Computed values

Bi₄O₉Y₂ (space group C2/m)
functional: HSE12s
computed band gap E_g: 1.97 eV

Co₂Ga₂HfIr₂Ti (space group P-4m2), on the lattice of HfMnIr2Co2Ga2
functional: LDA
magnetic moment: 0.00 Bohr magnetons per atom

BeHg₃Te₄ (space group P-4m2)
functional: r2SCAN
density: 7.280 g/cm^3
average nearest-neighbor distance ⟨d_NN⟩: 2.718 Å
lattice constant a: 4.439 Å
c: 12.98 Å
average of the 4 shortest interatomic distances from the Hg site: 2.825 Å

As₂CrZr₆ (space group P-62m), at 5 GPa
functional: PBEsol+DMFT
maximum PM-phase persistent d-shell moment: 0.314 μ_B
largest instantaneous d-shell magnetic moment: 2.014 μ_B
quasiparticle mass enhancement: 1.060

InIrLi2 (space group I4/mmm)
functional: r2SCAN
density: 8.842 g/cm^3
lattice constant a: 3.893 Å
average of the 12 shortest interatomic distances from the In site: 2.773 Å

Fe₇Mo (space group P-6m2)
functional: PBEsol
volume per atom: 10.6 Å^3/atom

AgIrO₆Pd₂ (space group R3)
functional: r2SCAN
density: 8.592 g/cm^3
average nearest-neighbor distance ⟨d_NN⟩: 2.016 Å
lattice constant a: 5.283 Å
c: 14.61 Å
mean distance between the Pd site and its first-shell neighbors: 2.064 Å

CoTaW₂ (space group Fm-3m)
functional: HSE06
remark: not the ground state
density of states N(E) averaged over approximately E_F ± 0.2 eV: 0.368 states/eV per atom
near-E_F spin polarization: 25.21 %
maximum spin magnetic moment on a single atom: 1.940 μ_B

Cr4TiSe8 (space group P-3m1)
functional: SevenNet-l3i5 (machine-learned potential)
lowest q = 0 optical phonon frequency ν_opt (minus sign if imaginary): -54.51 cm⁻¹

413 MAX phase AlN₃Ti₄, +1% biaxial strain in the (10-10) plane
functional: r2SCAN+D3(BJ)
volume per atom: 11.3 Å^3/atom
measured: unstrained AlN3Ti4 (P63/mmc): volume = 11.33 Å³/atom (diffraction)

AuCuTi (space group P6/mmm)
functional: PBEsol
density of states N(E) averaged over approximately E_F ± 0.4 eV: 0.731 states/eV per atom

CdS₂Se₂Zn₃ (space group R-3m)
functional: r2SCAN
density: 5.954 g/cm^3
average nearest-neighbor distance ⟨d_NN⟩: 2.613 Å
lattice constant a: 3.732 Å
c: 36.81 Å
average of the 6 shortest interatomic distances from the Zn site: 2.622 Å

Ag₃Ni₅Sn₄Zr₄ (space group P-43m), on the lattice of Zr4Ag3Pd5Sn4
functional: r2SCAN
average nearest-neighbor distance ⟨d_NN⟩: 2.821 Å
average of the 8 shortest interatomic distances from the Ni site: 2.866 Å

BaCd₃O₄ (space group Cmmm)
functional: mBEEF
volume per atom: 15.2 Å^3/atom

Cd₂MgTe₄Zn (space group P3m1)
functional: mTASK
electron effective mass: 0.20 mₑ

FeO₆Sc₃ (space group Cmc2₁), spins ferromagnetic
functional: MS0
remark: doubtful: it includes the strain energy of another functional's geometry
ΔE_f: -3.19 eV atom⁻¹